1. Au [#225]: r²SCAN, at 300 K with vibrations volume 17.8 Å³/atom; vs experiment: volume 16.88 Å³/atom (293 K, diffraction)